1. Hf2Ta2S5Se3 in P3m1: HSE06+D3(BJ) (remark: doubtful: it includes the strain energy of another functional's geometry) formation energy -1.36 eV/atom
2. tetragonal Al4AsGaN4 in I-4m2, +3% [001] uniaxial strain, lateral dimensions fixed: r2SCAN+rVV10 calculated band-gap energy 0.00 eV
3. tetragonal intermetallic FeCo4In5 in P4/mmm, +0.8% axial strain in the [110] direction: SevenNet-l3i5 (machine-learned potential) elastic strain energy 0.226 meV per atom, uniaxial stress σ (positive in tension) 0.605 GPa
4. monoclinic CuGaHg2SSe3 in Cc: MS0 (remark: doubtful: it includes the strain energy of another functional's geometry) relative energy taking the Cm atomic ordering with 67% unlike-species pairs as zero -1.104 meV per atom
5. orthorhombic lithium iron nitride (LiFeN) in Pmn21: DFT (PBEsol) cell length a 2.847 angstrom, b-axis lattice constant 4.611 angstrom, cell length c 4.258 angstrom, ρ 4.563 g/cm^3, avg. NN distance r_NN 1.864 angstrom
6. tetragonal magnesium zinc copper nitride (MgZnCu2N) in P4/mmm: MACE-MPA-0 (machine-learned potential) (remark: doubtful: it relaxed to a cell whose proportions differ from the given one's by over 8%) cell volume per atom 13.4 Å3/atom
7. hexagonal sodium tantalum oxide (NaTaO2) in P63/mmc: DFT (PBEsol) hole conductivity effective mass (directional harmonic mean) 0.630 m0, arithmetic mean of the Voigt and Reuss shear moduli 114.0 GPa, Hill-averaged Young's modulus 278.4 GPa, elastic stiffness coefficient c11 411.1 GPa, elastic stiffness coefficient c12 113.2 GPa
8. triclinic C9H3BCl4F2N2 in P-1, 1.5 GPa: DFT (LDA) (remark: doubtful) hole conductivity effective mass (directional harmonic mean) 2.252 m0
9. tetragonal intermetallic MnCoCd2 in P4/mmm: DFT (r2SCAN) lowest Γ-point phonon frequency excluding acoustic modes (imaginary reported as negative) 98.05 cm-1
10. monoclinic Br4I2K2Ti in C2/m: MVS (remark: doubtful) hole conductivity effective mass (directional harmonic mean) 1.764 m0
11. monoclinic ordered Hg0.5Zn0.5Se0.5Te0.5 in Cc: PET-OMAD-S (machine-learned potential) lowest Γ-point phonon frequency excluding acoustic modes (imaginary reported as negative) 26.83 cm-1
12. trigonal intermetallic CoCu2 in P-3m1: LAK cell volume per atom 12.0 Å3/atom
13. monoclinic CuGaSTe in Cc: DFT (PBEsol) cell volume per atom 22.2 Å3/atom
14. tetragonal intermetallic TiPtNiZn in I-4m2: LAK (remark: doubtful: it includes the strain energy of another functional's geometry) formation energy -0.63 eV/atom
15. orthorhombic vanadium titanium tantalum silicide (VTiTaSi3) in Imm2: MS2 (remark: doubtful: it includes the strain energy of another functional's geometry) formation energy -0.03 eV/atom
16. orthorhombic intermetallic Hf4Fe3Co in Pmmm: mBEEF (remark: doubtful: it includes the strain energy of another functional's geometry) formation energy -0.39 eV/atom
17. rhombohedral intermetallic CuAgSn6 in R-3: DFT (r2SCAN) cell volume per atom 24.6 Å3/atom
18. La3AuN3 in P4/mmm, +0.75% uniaxial strain along [100]: DFT (r2SCAN) density of states within about 0.2 eV of the Fermi energy 0.255 states/eV per atom, elastic strain energy 0.499 meV per atom, uniaxial stress σ (positive in tension) 1.175 GPa
19. orthorhombic carbon dioxide (CO2) in Pbcn: r2SCAN+rVV10 (remark: doubtful) cell volume per atom 13.8 Å3/atom [measured: CO2 (Pa-3): volume = 14.82 Å³/atom (150 K, diffraction)]
20. orthorhombic cesium lead telluride (Cs2PbTe2) in Ibam, (001) plane strained biaxially by -2.4%: DFT (PBEsol) (remark: doubtful) hole conductivity effective mass (directional harmonic mean) 0.835 m0
21. trigonal BGa2In3Sb6 in P3m1, (11-20) plane strained biaxially by -2%: DFT (r2SCAN) strain perpendicular to the (11-20) plane 1.571 %
22. rhombohedral As7B3Ga4 in R3m: DFT (PBEsol) formation energy 0.01 eV/atom
23. Pb2FeNbO6 in Fm-3m, +0.8% uniaxial strain along [110]: PET-OMat-S (machine-learned potential) (remark: not the ground state) elastic strain energy 0.378 meV per atom, uniaxial stress σ (positive in tension) 1.327 GPa
24. monoclinic intermetallic Co2Fe4Ni3 in C2/m: EAM (force field) bulk modulus B_0 144 GPa